{"compound": "ordered Rb₀.₅K₀.₅Cl", "space_group": "P4/mmm, No. 123", "system": "Cu at the K position, site fraction 1/8", "method": "DFT (LDA)", "substitution energy E_sub [eV]": 3.96}
{"compound": "ordered Al₀.₈₇₅Ga₀.₁₂₅", "space_group": "Fm3̄m, No. 225", "method": "DFT (PBEsol)", "density of states N(E) averaged over approximately EF ± 0.4 eV [states/eV per atom]": 0.391, "mixing enthalpy (reference states: Al and Ga, both in space group Fm3̄m) [meV/atom]": 5.337}
{"compound": "Cl₂CsI(112̄0) surface", "space_group": "R3̄m, No. 166", "system": "film thickness 15.0 Å", "method": "HSE06@PBE", "electron affinity [eV]": 3.24}
{"compound": "Pd2Si", "space_group": "Fm-3m", "system": "Cu substituting for Pd, 1 in 16", "method": "DFT (PBEsol)", "substitution energy E_sub [eV]": 1.25}
{"compound": "ordered K₀.₈Na₀.₂Cl", "space_group": "C2/m, No. 12", "method": "DFT (PBE)", "average volume per atom [Å3/atom]": 30.2}
{"compound": "ordered MoS₁.₅Se₀.₅", "space_group": "P3m1, No. 156", "system": "Bi at the Se position, site fraction 1/4", "method": "PBE+D3(BJ)", "a-axis lattice constant [Å]": 3.183, "c lattice constant [Å]": 12.43, "⟨dNN⟩ (dopant site, 3-fold coordination) [Å]": 2.871, "ΔV_atom/V_atom [%]": 1.853}
{"compound": "Mg₂O₈Ti₃(100) surface", "space_group": "C2/m, No. 12", "system": "film thickness 9.7 Å", "method": "DFT (PBEsol)", "electron affinity [eV]": 3.11}
{"compound": "beta-AlCuO₂(100) surface", "system": "film thickness 13.0 Å", "method": "DFT (PBEsol)", "mean nearest-neighbor separation [Å]": 1.781, "height difference between the highest and lowest nuclei in the film [Å]": 12.15, "min. internuclear distance [Å]": 1.715}
{"compound": "As₂Pd", "space_group": "C2/c, No. 15", "system": "Au at the Pd position, site fraction 1/18", "method": "DFT (LDA)", "a-axis lattice constant [Å]": 6.937, "unit-cell parameter b [Å]": 6.178, "c lattice constant [Å]": 6.163, "⟨dNN⟩ (dopant site, 4-fold coordination) [Å]": 2.478, "ΔV_atom/V_atom [%]": 0.373}
{"compound": "AlCoRh(112̄0) surface", "space_group": "P3m1, No. 156", "system": "film thickness 5.4 Å", "method": "AM05", "surface formation energy [J/m²]": 2.40}
{"compound": "PdSSe(001) surface", "space_group": "P2₁/c, No. 14", "system": "film thickness 8.5 Å", "method": "RPBE", "electron work function [eV]": 4.66}
{"compound": "CdO", "space_group": "Fm-3m", "system": "(001) surface, 4.7 Å film", "method": "DFT (LDA)", "surface formation energy [J/m²]": 0.85, "observed": "CdO (Fm-3m): mean surface energy = 0.5 J/m² (rough surface enthalpy from heat of dissolution of powder, heat of solution calorimetry)"}
{"compound": "rhombohedral BiI₃", "system": "freestanding sheet, number of layers: 2", "method": "HSE06@PBE", "calculated direct gap Eg,dir [eV]": 3.156, "observed": "bulk BiI3 (R-3): smallest direct gap = 1.96 eV (single crystal, spectroscopic ellipsometry)"}
{"compound": "SeTeZr", "space_group": "P3m1, No. 156", "system": "freestanding sheet, number of layers: 4", "method": "PBE+D3(BJ)", "energy of cleavage [J/m²]": 0.52}
{"compound": "ordered MoS₀.₅Se₁.₅", "space_group": "Cm, No. 8", "method": "DFT (LDA)", "orientationally averaged effective hole mass (harmonic average) [m_e]": 0.849}
{"compound": "ordered WS₁.₇₅Se₀.₂₅", "space_group": "P3m1, No. 156", "system": "Cl at the Se position, site fraction 1/4", "method": "PBE0", "calculated largest gap near EF [eV]": 0.483, "calculated energy gap between occupied and unoccupied states [eV]": 0.000}
{"compound": "ZnGeN2", "space_group": "R3m", "system": "neutral Ge vacancy, under -0.8% of biaxial strain in the (0001) plane (on the ordered crystal's own axes), 28-atom cell", "method": "DFT (PBEsol)", "mean outward relaxation of the nearest neighbours around the defect [Å]": 0.260, "maximum displacement of a host atom from its unrelaxed position [Å]": 0.404}
{"compound": "MgN₂Sn", "space_group": "P6̄m2, No. 187", "system": "neutral Li interstitial, 32-atom cell, chemical potentials of the pure elements", "method": "DFT (PBE)", "formation enthalpy [eV]": -0.64}
{"compound": "GePdPt₃Si₃", "space_group": "Pm, No. 6", "method": "DFT (PBEsol)", "formation energy from the elements [eV atom⁻¹]": -0.66}
{"compound": "AlO₄P(001) surface", "space_group": "P2₁, No. 4", "system": "film thickness 4.5 Å", "method": "DFT (r2SCAN)", "remark": "doubtful: it includes the strain energy of another functional's geometry", "surface formation energy [J/m²]": 0.55}
{"compound": "Au₂S₃(010) surface", "space_group": "Fdd2, No. 43", "system": "film thickness 7.2 Å", "method": "HSE06@PBE", "electron affinity [eV]": 4.70}
{"compound": "W4Mo", "space_group": "C2/m", "system": "Mn substituting for W (next to 8 W), 1 in 28", "method": "DFT (PBEsol)", "substitution energy E_sub [eV]": 0.63}
{"compound": "Al₄AsB₄N₄P₃", "space_group": "P6̄m2, No. 187", "method": "PBE+D3(BJ)", "formation energy from the elements [eV atom⁻¹]": -0.37}
{"compound": "Mo3TlTe3", "space_group": "P63/m", "system": "In substituting for Tl, 1 in 4", "method": "DFT (PBEsol)", "substitution energy E_sub [eV]": 0.29}
{"compound": "CNTa₂", "space_group": "Imm2, No. 44", "method": "DFT (PBEsol)", "density of states N(E) averaged over approximately EF ± 0.2 eV [states/eV per atom]": 0.511}
{"compound": "GaLiS₂(112̄0) surface", "space_group": "P3m1, No. 156", "system": "film thickness 11.4 Å", "method": "PBE0@PBE", "ionization potential [eV]": 6.98}
{"compound": "Si4Ge3Sn", "space_group": "P3m1", "system": "neutral Ge-on-Si antisite (next to 4 Ge), 32-atom cell", "method": "DFT (LDA)", "calculated energy gap between occupied and unoccupied states [eV]": 0.000}
{"compound": "As₂BeGe(112̄0) surface", "space_group": "R3m, No. 160", "system": "film thickness 3.8 Å", "method": "DFT (r2SCAN)", "remark": "doubtful: it includes the strain energy of another functional's geometry", "surface formation energy [J/m²]": 0.64}
{"compound": "WC-type TaC", "space_group": "P-6m2", "system": "neutral C vacancy, 36-atom cell", "method": "DFT (LDA)", "density of states N(E) averaged over approximately EF ± 0.4 eV [states/eV per atom]": 0.670}
{"compound": "Ag₃SbSe₃", "space_group": "R3c, No. 161", "method": "DFT (PBE)", "a-axis lattice constant [Å]": 11.54, "c lattice constant [Å]": 9.459}
{"compound": "Al₂CS", "space_group": "Cm, No. 8", "system": "neutral Al vacancy (4-fold site), -1.6% biaxial strain in the (112̄0) plane of the ordered structure, 32-atom supercell", "method": "PBE+D3(BJ)", "remark": "doubtful: the moment doesn't fit the electron count, so bands are partly filled on this k-mesh", "calculated largest gap near EF [eV]": 1.079, "calculated energy gap between occupied and unoccupied states [eV]": 0.000}
{"compound": "Cr₄FeN₂Ru₃", "space_group": "I4/mmm, No. 139", "method": "r2SCAN+rVV10", "density of states N(E) averaged over approximately EF ± 0.4 eV [states/eV per atom]": 1.081}